CuCNS (No. 186), iron substituting for copper, sublattice concentration 1/8 by DD-PBE0 -> theoretical max. energy gap near E_F 2.682 eV, theoretical energy separation between the highest filled and lowest empty states 2.682 eV, total spin magnetic moment of the cell 3 μB, largest local magnetic moment (spin contribution) 2.679 μB; vs observed: undoped CuCNS (P63mc): band gap 3.6 eV
chalcopyrite MgSiP2, germanium substituting for phosphorus, sublattice concentration 1/20 by HSE06 -> theoretical max. energy gap near E_F 1.098 eV, theoretical energy separation between the highest filled and lowest empty states 1.098 eV, total spin magnetic moment of the cell 1 μB, largest local magnetic moment (spin contribution) 0.291 μB; vs observed: undoped MgSiP2 (chalcopyrite, I-42d): band gap 2.34 eV (UV-vis-NIR transmittance)
W3MoS4Te4, Cl substituting for S (site 2 of 2) in a sheet, 1 in 12 by HSE06 -> theoretical max. energy gap near E_F 1.433 eV, theoretical energy separation between the highest filled and lowest empty states 0.000 eV
Na2Ge3P3 (No. 2), tellurium substituting for phosphorus (site 3 of 3), sublattice concentration 1/18 by HSE06 -> theoretical max. energy gap near E_F 1.571 eV, theoretical energy separation between the highest filled and lowest empty states 0.000 eV
MgVO3 (No. 63), ruthenium substituting for magnesium, sublattice concentration 1/6 by HSE06 -> theoretical max. energy gap near E_F 2.274 eV, theoretical energy separation between the highest filled and lowest empty states 2.274 eV, total spin magnetic moment of the cell 6 μB, largest local magnetic moment (spin contribution) 0.814 μB
InGa5AlSb7 (No. 8), tin substituting for antimony (site 4 of 7), sublattice concentration 1/21 by HSE06 -> theoretical max. energy gap near E_F 0.503 eV, theoretical energy separation between the highest filled and lowest empty states 0.000 eV
CaMg5Se6 (No. 12), neutral antisite calcium on the magnesium sublattice (site 2 of 3), cell size N_atoms = 36 by DD-PBE0 -> theoretical max. energy gap near E_F 3.422 eV, theoretical energy separation between the highest filled and lowest empty states 3.422 eV
montebrasite (LiHAlPO5), antimony substituting for phosphorus, sublattice concentration 1/4 by DD-RSH-CAM -> theoretical max. energy gap near E_F 8.682 eV, theoretical energy separation between the highest filled and lowest empty states 8.682 eV
AgCd2GaTe4 (No. 121), germanium substituting for gallium, sublattice concentration 1/4 by HSE06 -> theoretical max. energy gap near E_F 0.646 eV, theoretical energy separation between the highest filled and lowest empty states 0.000 eV
Cs2PdH2 (I4/mmm), Ba substituting for Cs, 1 in 10 by HSE06 -> theoretical max. energy gap near E_F 1.908 eV, theoretical energy separation between the highest filled and lowest empty states 0.000 eV
NaH2I (No. 11), bromine substituting for iodine, sublattice concentration 1/8 by rev-vdW-DF2 -> theoretical max. energy gap near E_F 4.222 eV, theoretical energy separation between the highest filled and lowest empty states 4.222 eV
Na2GaI3 (No. 71), sulfur substituting for iodine (site 2 of 2), sublattice concentration 1/27 by PBE0 -> theoretical max. energy gap near E_F 2.450 eV, total spin magnetic moment of the cell 1 μB, largest local magnetic moment (spin contribution) 0.157 μB
NaLi2InF6 (R3), neutral Li-on-Na antisite, 40-atom cell by GW (G0W0@HSE06) -> theoretical max. energy gap near E_F 10.20 eV, theoretical energy separation between the highest filled and lowest empty states 10.20 eV
In2Ga2SnO8 (No. 2), aluminum substituting for indium, sublattice concentration 1/4 by HSE06 -> theoretical max. energy gap near E_F 3.379 eV, theoretical energy separation between the highest filled and lowest empty states 3.379 eV
Pb4Sn2S3Se3 (No. 1) by HISS -> theoretical max. energy gap near E_F 0.740 eV, theoretical energy separation between the highest filled and lowest empty states 0.740 eV
RbPt2Se3 (No. 166), bromine substituting for selenium, sublattice concentration 1/12 by PBEsol -> theoretical max. energy gap near E_F 0.393 eV, theoretical energy separation between the highest filled and lowest empty states 0.000 eV
KAg2VO4 (No. 121), neutral antisite vanadium on the silver sublattice, cell size N_atoms = 32 by r2SCAN+rVV10 -> theoretical max. energy gap near E_F 0.567 eV, theoretical energy separation between the highest filled and lowest empty states 0.000 eV
La3Cu3Bi4 (No. 220), arsenic substituting for bismuth, sublattice concentration 1/16 by HSE06 -> theoretical max. energy gap near E_F 0.545 eV, theoretical energy separation between the highest filled and lowest empty states 0.545 eV
CaInAlS4 (No. 63) by DD-RSH-CAM -> theoretical max. energy gap near E_F 3.215 eV, theoretical energy separation between the highest filled and lowest empty states 3.215 eV
LaScTl2Se4 (P2/m), neutral La-on-Tl antisite (site 1 of 2), 32-atom cell by r2SCAN+rVV10 -> theoretical max. energy gap near E_F 1.089 eV, theoretical energy separation between the highest filled and lowest empty states 0.000 eV
Cd3Zn5Te8 (No. 8) by PBEsol -> theoretical max. energy gap near E_F 0.744 eV, theoretical energy separation between the highest filled and lowest empty states 0.744 eV
CsNaTiO3 (Cmcm) by HSE06 -> theoretical max. energy gap near E_F 5.241 eV, theoretical energy separation between the highest filled and lowest empty states 5.241 eV
CaF2 (Fm-3m), Hf substituting for Ca, 1 in 8 by HSE06 -> theoretical max. energy gap near E_F 8.009 eV, theoretical energy separation between the highest filled and lowest empty states 0.905 eV, total spin magnetic moment of the cell 2 μB; vs observed: undoped CaF2 (Fm-3m): band gap 12.0 eV
BaCrSeO6 (No. 5), neutral copper interstitial defect, cell size N_atoms = 27 by HSE06 (remark: doubtful) -> theoretical max. energy gap near E_F 2.156 eV, theoretical energy separation between the highest filled and lowest empty states 2.156 eV, total spin magnetic moment of the cell 7 μB, largest local magnetic moment (spin contribution) 2.839 μB